Computed values

At the r2SCAN+D3(BJ)-ATM level, I3 Sb1 Zn3 (space group Pm, #6) shows a static permittivity of 9.
At the WC level, Al1 N4 Sc2 Y1 (space group R-3m, #166) ((10-10) in-plane biaxial strain of +1.6%, no out-of-plane cell relaxation) shows a calculated smallest direct gap of 1.183 eV.
At the r2SCAN+SOC level, La4 Sc1 (space group I4/m, #87) shows an energy of formation of 0.0 eV per atom.
At the r2SCAN meta-GGA level, Al2 C2 Sr1 (space group P-3m1, #164) ((0001)-plane biaxial strain: -1%) (remark: without LO-TO splitting) shows a top optical phonon of 583 cm⁻¹.
At the r2SCAN meta-GGA level, Ca2 K1 Rb1 Sb2 (space group P4mm, #99) shows an energy of formation of -1.0 eV per atom.
According to PET-MAD-S 1.6 (machine-learned potential), C1 Mo1 (space group Cmcm, #63) (with the lattice vectors of MoB) has a lowest optical phonon at the zone centre (negative if imaginary) of 67.39 cm⁻¹.
At the DFT (PBEsol) level, CdZnSSe (space group Pm) shows a volume of 23 Å³ per atom.
According to r2SCAN meta-GGA, Ga3 In1 N3 Sb1 (space group Pm, #6) (remark: doubtful) has a density of states within about 0.2 eV of the Fermi level of 0.151 states/eV per atom.
At the DFT (PBEsol) level, LiZrPtGa (space group F-43m) (+4.5% biaxial strain in the (001) plane, other dimensions held) shows a lowest optical phonon at the zone centre (negative if imaginary) of 124.9 cm⁻¹, a mean electronic relative permittivity of 19.40 and a long-wavelength refractive index (mean over directions) of 4.405.
At the SCAN level, Ag1 Cu2 Mg1 (space group P4/mmm, #123) shows an energy of formation of -0.1 eV per atom.
According to r2SCAN-L, In1 Mg2 Nb1 O6 (space group R3, #146) has a hole mass (harmonic mean over directions) of 1.942 m_e.
At the OFR2 level, In6 Ir1 (space group P4/mmm, #123) ((110)-plane biaxial strain: +1.5%) shows a calculated band gap of 0.0 eV.
At the HSE06 hybrid DFT level, Ca2HfVSb4 (space group P2/m) shows a density of states within about 0.2 eV of the Fermi level of 0.228 states/eV per atom, a spin polarisation near the Fermi level of 15.60 % and a largest spin moment on one atom of 2.190 μB.
According to HSE06 hybrid DFT, Cl6 Cs2 K1 Y1 (space group Fm-3m, #225) (with the lattice vectors of Cs2KScCl6) has a calculated band gap of 6.7 eV.
At the GW (G₀W₀@r2SCAN) level, Ba2 Cu1 F1 O2 (space group R-3m, #166) shows a calculated band gap of 3.7 eV.
At the MS-PBEl level, Al1 Li5 O4 (space group P2/m, #10) shows a volume of 8 Å³ per atom. When Al1 Li5 O4 (Pmmn) is measured, the volume is 9.35 Å³/atom (diffraction).